DFT results

formula  symmetry  system  lab value  method  volume [Å³/atom]
chalcopyrite GaAgS₂  -  -  volume = 21.15 Å³/atom (diffraction)  DFT-LDA  20.5
Au2CuSn3  R-3c  at 3 GPa  -  r2SCAN meta-GGA  21.0
AgGaOS  P3m1  at 2.5 GPa  -  SevenNet-l3i5 (machine-learned potential)  16.3
rock-salt SnP  -  -1.5% [001] uniaxial strain  -  vdW-DF2  25.3